Calculated properties

1. GaTe, sheet, +1% uniaxial strain in its plane, at right angles to a shortest lattice vector: PBEsol+D3 valence band maximum below the vacuum level 5.05 eV
2. B2 ruthenium aluminide (Pm-3m), +1.5% biaxial strain in the (111) plane: WC+SOC density of states N(E) averaged over approximately EF ± 0.2 eV 0.792 states/eV per atom, average vF 5.448 10⁵ m/s
3. tetragonal lithium indium oxide, +1% uniaxial strain along [001]: GGA-PBE computed band-gap energy 1.71 eV [observed: LiInO2 (I41/amd): optical gap 4.0 eV (from a Tauc plot, at an unstated temperature, by diffuse reflectance, on a powder)]
4. AlCu (R-3m): MACE-MPA-0 (machine-learned potential) ΔE (vs. P-1 phase) 87.62 meV per atom